Computed values

formula & symmetry & system & theory & remark & result & measured \\
\hline
ZrMo$_3$Te$_8$ & Pm & - & rVV10 & - & electronic density of states near the Fermi level (within about 0.4 eV) 0.530 states/eV per atom & - \\
WMo2ReSe8 & Pmm2 & +2% biaxial strain in the (010) plane, other dimensions held & optB88-vdW & - & electronic density of states near the Fermi level (within about 0.4 eV) 0.272 states/eV per atom; E$_{strain}$ 8.581 meV/atom; average in-plane normal stress (+ tensile, − compressive) 2.978 GPa & - \\
EuBi$_3$ & P4/mmm & +0.75% biaxial strain in the (001) plane & r²SCAN & - & electronic density of states near the Fermi level (within about 0.4 eV) 0.858 states/eV per atom; maximum spin magnetic moment on a single atom 6.893 μB & - \\
Cu2NiO3 & P42/mmc & +1.2% uniaxial strain along [110] & PBE & - & electronic density of states near the Fermi level (within about 0.4 eV) 0.635 states/eV per atom; E$_{strain}$ 0.178 meV/atom; uniaxial normal stress (compression negative) 0.595 GPa & - \\
Lu2Ru3Fe3Si4 & P2/m & - & vdW-DF-cx & - & electronic density of states near the Fermi level (within about 0.4 eV) 0.784 states/eV per atom; degree of spin polarisation around E$_F$ -33.69 %; maximum spin magnetic moment on a single atom 1.428 μB & - \\
ZrPtSi & P4$_2$22 & - & PBEsol & - & electronic density of states near the Fermi level (within about 0.4 eV) 0.690 states/eV per atom & - \\
TiPtSe$_4$ & P$\bar{3}$m1 & - & PBE & - & electronic density of states near the Fermi level (within about 0.4 eV) 0.306 states/eV per atom & - \\
Sr2CaRu3O9 & P4/mmm & - & r2SCAN+D3(BJ)-ATM & - & electronic density of states near the Fermi level (within about 0.4 eV) 0.265 states/eV per atom; degree of spin polarisation around E$_F$ -60.44 %; maximum spin magnetic moment on a single atom 1.145 μB & - \\
WMo2VSe8 & P-6m2 & +1.5% biaxial strain in the (0001) plane & r2SCAN+rVV10 & - & electronic density of states near the Fermi level (within about 0.4 eV) 0.120 states/eV per atom; degree of spin polarisation around E$_F$ -13.96 %; maximum spin magnetic moment on a single atom 1.110 μB & - \\
NbV$_4$MoC$_6$ & P$\bar{6}$m2 & - & PBEsol & - & electronic density of states near the Fermi level (within about 0.4 eV) 0.794 states/eV per atom; degree of spin polarisation around E$_F$ -0.50 %; maximum spin magnetic moment on a single atom 0.120 μB & - \\
bcc Sn & - & - & PBEsol & - & electronic density of states near the Fermi level (within about 0.4 eV) 0.571 states/eV per atom & - \\
Sb$_8$Se$_3$Te & P3m1 & -1.2% biaxial strain in the (0001) plane & r²SCAN & doubtful & electronic density of states near the Fermi level (within about 0.4 eV) 0.405 states/eV per atom & - \\
Hf$_3$ZrSe$_3$STe$_4$ & Cm & +1.6% uniaxial strain along [010] & PBE+D3(BJ) & - & electronic density of states near the Fermi level (within about 0.4 eV) 0.212 states/eV per atom; E$_{strain}$ 1.440 meV/atom; uniaxial normal stress (compression negative) 1.206 GPa & - \\
Pb$_2$Si$_6$C$_7$Ge & P3m1 & - & optB88-vdW & - & electronic density of states near the Fermi level (within about 0.4 eV) 0.126 states/eV per atom & - \\
MoTiSe$_3$Te & P2$_1$/m & - & rev-vdW-DF2 & - & electronic density of states near the Fermi level (within about 0.4 eV) 0.346 states/eV per atom & - \\
VO$_2$ & I4$_1$/amd & - & SCAN & - & electronic density of states near the Fermi level (within about 0.4 eV) 0.545 states/eV per atom; degree of spin polarisation around E$_F$ 99.92 %; maximum spin magnetic moment on a single atom 1.121 μB & - \\
Ta$_3$Ir$_2$Co$_6$Al & Cm & - & r²SCAN & - & electronic density of states near the Fermi level (within about 0.4 eV) 1.058 states/eV per atom & - \\
In$_2$Al$_4$N$_5$P & P3m1 & - & r²SCAN & - & electronic density of states near the Fermi level (within about 0.4 eV) 0.037 states/eV per atom & - \\
NbAl5 & P-3m1 & - & WC & - & electronic density of states near the Fermi level (within about 0.4 eV) 0.475 states/eV per atom & - \\
HfZrCN & P2/m & P2/m order with 67% unlike pairs & PBEsol & - & electronic density of states near the Fermi level (within about 0.4 eV) 0.239 states/eV per atom; energy difference ΔE with respect to the P2/m arrangement having 25% dissimilar-atom pairs 3.430 meV/atom & - \\
Fe7Pt8Ni & Cmmm & at 16 GPa & PBEsol & - & electronic density of states near the Fermi level (within about 0.4 eV) 0.899 states/eV per atom; degree of spin polarisation around E$_F$ -21.56 %; maximum spin magnetic moment on a single atom 2.788 μB & - \\
Sc$_2$Nb$_2$AuAg & P1 & Cm order & PBEsol & - & electronic density of states near the Fermi level (within about 0.4 eV) 0.805 states/eV per atom & - \\
CuO & Fm$\bar{3}$m & - & PBEsol & - & electronic density of states near the Fermi level (within about 0.4 eV) 0.718 states/eV per atom; modulus of rigidity (Hill average) 41.49 GPa; aggregate Young's modulus Y (VRH) 116.6 GPa; Poisson's ratio (Hill) 0.406; longitudinal sound speed in the polycrystalline material 6.000 km/s; aggregate shear-wave velocity V$_S$ 2.390 km/s & CuO (C2/c): shear modulus 47 GPa (polycrystal, measured elastic data extrapolated to full density), Young's modulus 125 GPa (polycrystal, measured elastic data extrapolated to full density), Poisson's ratio 0.31 (polycrystal, measured elastic data extrapolated to full density) \\
MgCd$_2$Co$_3$O$_6$ & P3m1 & - & PBE & doubtful & electronic density of states near the Fermi level (within about 0.4 eV) 0.404 states/eV per atom; degree of spin polarisation around E$_F$ -86.77 % & - \\
Ge$_4$SSe$_7$ & Pm & - & PBE+D3(BJ) & - & electronic density of states near the Fermi level (within about 0.4 eV) 0.276 states/eV per atom & - \\
PtMn & P4/mmm & - & PBEsol & - & electronic density of states near the Fermi level (within about 0.4 eV) 0.524 states/eV per atom; maximum spin magnetic moment on a single atom 3.545 μB & ordered moment 4.3 μB (for Mn, at room temperature) \\
MnFe$_2$Pt$_2$Ni$_7$ & Pmmm & +2% uniaxial strain along [001] & PBE & - & electronic density of states near the Fermi level (within about 0.4 eV) 0.879 states/eV per atom; degree of spin polarisation around E$_F$ -36.69 %; maximum spin magnetic moment on a single atom 3.533 μB; E$_{strain}$ 2.404 meV/atom; uniaxial normal stress (compression negative) 3.171 GPa & - \\
Nb$_3$AsP$_2$ & Cm & - & PBEsol & - & electronic density of states near the Fermi level (within about 0.4 eV) 0.276 states/eV per atom & - \\
W$_2$Re$_2$SeTe$_7$ & P3m1 & - & LAK & - & electronic density of states near the Fermi level (within about 0.4 eV) 0.398 states/eV per atom & - \\
Nb$_2$CN & Pm & -3% biaxial strain in the (100) plane, other dimensions held & r²SCAN & - & electronic density of states near the Fermi level (within about 0.4 eV) 0.344 states/eV per atom; E$_{strain}$ 47.35 meV/atom; average in-plane normal stress (+ tensile, − compressive) -24.59 GPa & - \\
MnP-type NiGe & - & - & PBE & - & electronic density of states near the Fermi level (within about 0.4 eV) 0.314 states/eV per atom & - \\
Ta8Nb2C5 & C2/m & +1.5% uniaxial strain along [100] & r²SCAN & - & electronic density of states near the Fermi level (within about 0.4 eV) 0.268 states/eV per atom & - \\